Q: What does HSEsol give for Cs2SbBrCl5 (I41/amd)?
A: The volume is 32.2 Å³/atom.

Q: What does r2SCAN+rVV10 give for Tl2Cu3Pd2PtO8 (C2/c)?
A: The volume is 13.1 Å³/atom.

Q: What does PBE give for LiAuS (#138)?
A: The volume is 19.2 Å³/atom.
When LiAuS (Fddd) is measured, the volume is 18.69 Å³/atom (153 K, diffraction).

Q: What does PBE give for WOs3 (#194)?
A: The volume is 14.7 Å³/atom.

Q: What does rev-vdW-DF2 give for ordered CdTe0.6Se0.4 (#160)?
A: The volume is 32.7 Å³/atom.

Q: What does r2SCAN give for Na2MgGeS4 (#82)?
A: The volume is 23.8 Å³/atom.

Q: What does r2SCAN+U give for TlPdCrF6 (#216)?
A: The volume is 15.3 Å³/atom.

Q: What does PBE give for ScW2 (#227)?
A: The volume is 18.6 Å³/atom.

Q: What does PBEsol give for ordered Na0.5Li0.5BaF3 (#225)?
A: The volume is 13.4 Å³/atom.

Task: estimate the r2SCAN+rVV10 result for HfMo2O8 (#164).
Answer: volume 15.3 Å³/atom

Task: estimate the r2SCAN+rVV10 result for La2Bi2Th3O12 (I4/mmm).
Answer: volume 15.8 Å³/atom

Q: What does r2SCAN+rVV10 give for CoI2 (#137)?
A: The volume is 34.5 Å³/atom.